First-principles data

compound	symmetry	case	functional	remark	result	experiment
MoW₃Se₄Te₄	Cm, No. 8	-	optB88-vdW	doubtful	average electron effective mass 0.53 m₀	-
AlIn₃N₂P₂	Cm, No. 8	-	PET-MAD-S 1.6 (machine-learned potential)	-	formation energy from the elements -0.2 eV/atom	-
GaNi₂Fe	P4/mmm, No. 123	at 7.5 GPa	PBEsol	-	DOS within ~0.2 eV of EF 0.883 states/eV per atom; average vF 2.013 10⁵ m/s; spin polarization ratio near the Fermi energy -74.44 %; largest atomic spin magnetic moment 2.333 μ_B; magnetocrystalline anisotropy energy (MAE, easy axis positive) 0.071 meV/atom; MAE density (easy axis if positive) 1.037 MJ/m³	-
VLuO₃	Pnma, No. 62	at 10 GPa	HSE06	-	largest atomic spin magnetic moment 1.844 μ_B	VLuO3 (Pnma) at ambient pressure: ordered moment = 1.2 μB (single crystal, for V, single-crystal neutron diffraction and spherical neutron polarimetry)
Ni₅Pd₄CoFe	Cm, No. 8	+1.5% biaxial strain in the (001) plane	BEEF-vdW	-	net magnetization 0.8 μ_B/atom	-
B₆P₅As	Cm, No. 8	+3.38% shear strain between [001] and [010]	GFN1-xTB (tight binding)	-	average electron effective mass 0.49 m₀	-
Cs₄Ge₂Cl₄IBr₃	Amm2, No. 38	-	PBEsol	doubtful	optical constant k at λ = 193 nm 0.818	-
InPt₂Ca₂	Immm, No. 71	-	r²SCAN	-	volume 23 Å3/atom	-
Ga₆Ni₂Co₃Rh	I4/mmm, No. 139	+1.5% biaxial strain in the (110) plane	PBEsol	-	net magnetization 0.1 μ_B/atom	-
rock-salt InAs	Fm-3m	at 2 GPa	MS1	-	DOS within ~0.2 eV of EF 0.534 states/eV per atom; average vF 8.820 10⁵ m/s	-
TaCd₂N₃	C2/m, No. 12	-	AM05	doubtful: it includes the strain energy of another functional's geometry	formation energy from the elements -0.1 eV/atom	-
PtWGe	Pnma, No. 62	-	PBEsol	-	volume 15 Å3/atom	-